We ran LDA on a film, in (001) orientation, of Nb2Ta (~10 Å thick, outermost Nb replaced by Hf) (remark: doubtful) and found that its density of states within about 0.2 eV of the Fermi energy is 1.200 states/eV per atom. When a film, in (010) orientation, of ordered GaP0.5As0.5 (t_film ≈ 14 Å, surface ∥ parent {11-20}_hex) is calculated with HISS, the ionisation energy is 5.52 eV. We ran r²SCAN on the (010) surface plane of TiSi (space group Cmcm) (4.7 Å slab) and found that its density of states within about 0.2 eV of the Fermi energy is 0.529 states/eV per atom. We ran r²SCAN on In5N3P2 (space group R3m) and found that its unit-cell parameter a is 3.767 Å, its lattice parameter c is 47.02 Å, its D_calc is 5.845 g/cc, its mean NN distance is 2.261 Å and its min. internuclear distance is 2.155 Å. When SnAu9 (space group C2/m) is calculated with HISS, the density of states within about 0.2 eV of the Fermi energy is 0.232 states/eV per atom. When a neutral Mg self-interstitial in spinel In2MgSe4 (relative to the pure elements, supercell of 28 atoms) is calculated with PBEsol, the defect formation energy is -0.32 eV. When a neutral Ba vacancy (6-fold site) in Ba2SiS4 (space group Ama2) (28-atom cell) is calculated with WC, the total magnetization of the cell is 2 μ_B and the largest on-site spin moment is 0.449 μ_B. When a Sb substitutional on Mg in MgCs3H5 (space group I4/mcm) (1/4 substitution) is calculated with vdW-DF2, the total magnetization of the cell is 1.002 μ_B and the largest on-site spin moment is 0.176 μ_B. We ran r²SCAN on perovskite TiYO3 (space group Pnma) and found that its unit-cell parameter a is 5.708 Å, its b is 7.597 Å and its lattice parameter c is 5.306 Å. As measured, TiYO3 (Pnma) has a = 5.689, b = 7.609, c = 5.335 Å (293 K, diffraction, on the paper's own axes). When a neutral P interstitial in Hf4Bi2AsP (space group P-3m1) (32-atom cell, from the pure elements) is calculated with LDA (remark: doubtful: it includes the strain energy of another functional's geometry), the defect formation energy is 2.10 eV. When SnGe9 (space group I-4m2) is calculated with r²SCAN+SOC, the density of states within about 0.4 eV of the Fermi energy is 0.028 states/eV per atom. We ran HSE06 on Sr2B2S5 (space group P1) and found that its calculated maximum gap around the Fermi energy is 3.728 eV and its calculated energy gap between occupied and unoccupied states is 3.728 eV. We ran CAM-B3LYP on a Ge substitutional on Al in Al2SrS4 (space group Cccm) (1/12 substitution) (remark: doubtful) and found that its calculated maximum gap around the Fermi energy is 3.599 eV. When the (010) surface of In4AlP2Sb3 (space group Imm2) (4.4 Å film) is calculated with HISS+SOC, the ionisation energy is 5.03 eV. We ran PBEsol+DMFT on a film, in (0001) orientation, of Co2Fe2Ge (~12 Å thick, indexed on the ordered crystal's axes) and found that its largest long-lived d-shell local moment in the paramagnetic state is 2.648 μ_B and its largest instantaneous d-shell magnetic moment is 2.797 μ_B. We ran r²SCAN+rVV10 on La2MnGaO6 (space group R-3) (remark: doubtful: it includes the strain energy of another functional's geometry) and found that its enthalpy of formation is -3.03 eV/atom.